Simulation summary

compound; space group; case; functional; remark; result; lab value
Ba2Ag5BiS6; C2/m; Se substituting for S (next to 1 Ag, 3 Ba and 2 Bi), 1 in 18; PBEsol+D3(BJ); doubtful: it includes the strain energy of another functional's geometry; energy of substitution 0.44 eV; -
Nb₆AsPS₁₂; Pm, no. 6; -; PET-MAD-S 1.6 (machine-learned potential); -; formation energy from the elements -0.88 eV atom⁻¹; -
NbMo₂C₃; P6̄2c, no. 190; -; RPA@r2SCAN; -; E_mix (ref. MoC and NbC, both P6̄m2) 5.934 meV/atom; -
Bi₂Se₃O₁₀; C2/c, no. 15; -; MS1; -; "calculated largest energy gap near the Fermi level 4.052 eV; calculated ε(lowest unoccupied) − ε(highest occupied) 4.052 eV"; -
Sr₂CaAg₆; P6/mmm, no. 191; -; PBEsol; -; formation energy from the elements -0.23 eV atom⁻¹; -
NaICl₂; P6₃/mmc, no. 194; (101̄0) facet, 15.2 Å slab; PBEsol; -; surface formation energy 0.08 J/m^2; -
Ag₁₇Cu₃; P1, no. 1; Li on the Ag site (site 13 of 17), site fraction 1/34; HSE06; doubtful; DOS within ~0.4 eV of EF 0.216 states/eV per atom; -
ZrIrCu; Cmcm, no. 63; (100) facet, 6.3 Å slab; HSE03; doubtful: it includes the strain energy of another functional's geometry; surface formation energy 2.02 J/m^2; -
Ni2PtAgCu4; Pmm2; -; optPBE-vdW; -; "DOS within ~0.4 eV of EF 0.883 states/eV per atom; E_mix (ref. Ni₃AgCu₄ and Pt₃AgCu₄, both Pmm2) -17.95 meV/atom"; -
RbGeBr₂I; P2₁/m, no. 11; neutral I monovacancy, 30-atom supercell; HSE06; -; "calculated largest energy gap near the Fermi level 1.962 eV; calculated ε(lowest unoccupied) − ε(highest occupied) 1.361 eV; total magnetization of the cell 1 μB; maximum spin magnetic moment on a single atom 0.361 μB"; -
Si₃C; R3, no. 146; -; r2SCAN+D3(BJ); -; "calculated largest energy gap near the Fermi level 0.800 eV; calculated ε(lowest unoccupied) − ε(highest occupied) 0.800 eV"; -
Ru₄Zn₂GaGe; P4/mmm, no. 123; Al on the Ge site, site fraction 1/4; PET-OMAD-S (machine-learned potential); -; energy of substitution -0.30 eV; -
KMnTe₂; I4̄m2, no. 119; (100) facet, 8.5 Å slab; r2SCAN; -; "DOS within ~0.2 eV of EF 0.302 states/eV per atom; spin polarization near the Fermi level 56.56 %; maximum spin magnetic moment on a single atom 4.327 μB"; -
PtCuAl₄; C2/m, no. 12; (001) facet, 7.0 Å slab; HSE06; doubtful: it includes the strain energy of another functional's geometry; surface formation energy 1.85 J/m^2; -
Hf₄RhZn; P4/mmm, no. 123; -; AM05; -; DOS within ~0.4 eV of EF 0.676 states/eV per atom; -
In2SbSe; P4/mmm; (110) surface, 5.9 Å film; HSE06; doubtful; work function 4.78 eV; -
MnPd₄; I4/m, no. 87; (001) facet, 5.9 Å slab; HLE17; not the ground state; "DOS within ~0.2 eV of EF 0.538 states/eV per atom; spin polarization near the Fermi level -1.99 %; maximum spin magnetic moment on a single atom 4.418 μB"; -
RbCl2; I4/mmm; (100) surface, 11.2 Å film; HSE06; -; calculated minimum direct band gap 3.437 eV; -
RhIn₅; Pmma, no. 51; Zn on the In site (site 1 of 4), site fraction 1/20; MACE-MPA-0 (machine-learned potential); -; energy of substitution -0.03 eV; -
Sc2Pt2Ga3Al; Cm; -; optB88-vdW; -; DOS within ~0.2 eV of EF 0.391 states/eV per atom; -
Fe6Pt2PdNi; P4mm; Ru substituting for Fe (site 1 of 6), 16.7% Ru; PBEsol; -; "a 2.636 angstrom; lattice constant c 18.08 angstrom; mean distance between the dopant and its 12 nearest neighbours 2.626 angstrom; volume change per atom 0.823 %"; -
α-zinc phosphide; -; Sb on the Zn site (site 3 of 3), site fraction 1/24; r2SCAN; -; calculated ε(lowest unoccupied) − ε(highest occupied) 0.000 eV; -
RhSn₂; Fm3̄m, no. 225; Sb on the Sn site, site fraction 1/16; r2SCAN+SOC; -; energy of substitution 0.01 eV; -
Ag₂AlBO₄; I4̄, no. 82; (100) facet, 7.2 Å slab; r2SCAN+rVV10; -; CBM depth below vacuum 4.34 eV; -
TlCuS; P4/nmm, no. 129; -; r2SCAN+rVV10; -; "a 3.857 angstrom; lattice constant c 8.252 angstrom"; a = 3.922, c = 8.123 Å (X-ray diffraction)
La2IrAg; R-3m; (10-10) surface, 12.1 Å film; r2SCAN; -; calculated band gap Eg 0.00 eV; -
ZrTi₂PdO; I4/mcm, no. 140; Cl on the O site, site fraction 1/6; HISS; -; DOS within ~0.4 eV of EF 0.576 states/eV per atom; -
MgNi₄P₂; R3̄m, no. 166; (112̄0) facet, 3.8 Å slab; SOGGA; doubtful: it includes the strain energy of another functional's geometry; surface formation energy 1.69 J/m^2; -
YPd₂Al₃; P6/mmm, no. 191; Ni on the Al site, site fraction 1/18; PBEsol; -; energy of substitution 0.56 eV; -
lead(II) oxide; P2₁2₁2₁, no. 19; (001) facet, 13.0 Å slab; LDA; -; ionization potential 4.93 eV; -
Mg₃IrCu; Cmcm, no. 63; (100) facet, 8.9 Å slab; r2SCAN+SOC; doubtful: it includes the strain energy of another functional's geometry; surface formation energy 1.16 J/m^2; -
Sc5Sb4Se; Immm; (010) surface, 8.6 Å film; HSE06; doubtful; DOS within ~0.2 eV of EF 0.266 states/eV per atom; -